Crystal, Symmetry, Method, Remark, Magnetic moment [μ_B/atom], observed
Zn₂HgBr₆, #12, r2SCAN+rVV10, -, 0.0, -
TbO₃H₃, #10, r2SCAN, 4f moments left out, 0.0, "TbO3H3 (P63/m): net moment = 1.29 μB/atom (along c, by magnetisation measurements, on a single crystal)"
Rb2KCrO4, P21, r2SCAN+U, the magnetic order is undecided, 0.1, -
V7Rh, Im-3m, r2SCAN, -, 0.0, -
tetragonal perovskite CrKF₃, -, r2SCAN+U, -, 0.0, -
ThBiTe₂, #12, r2SCAN+rVV10, -, 0.0, -
Be₄NiCo, #123, r2SCAN, the magnetic order is undecided, 0.0, -
Al₃Ir₄Fe, #141, r2SCAN, -, 0.6, -
NiMnSi, #216, PBE, -, 1.0, "NiMnSi (Pnma): saturation moment per atom = 0.773 μB (300 K, at 20 kOe)"
Tl₂SbF₅, #63, PBE, -, 0.0, -
Ba₂Ag₂Se₃, #166, PBE, -, 0.0, -
K8Te7, P-6m2, PBE, -, 0.0, -
Al₃Zr₂Hf₂, #191, r2SCAN, -, 0.0, -
Cr₅Mn₂O₁₂, #2, r2SCAN+U, -, 1.1, -
LaCaSbBr₂, #11, PBE, -, 0.0, -
NaNbF6, Fm-3m, HSE06, -, 0.0, -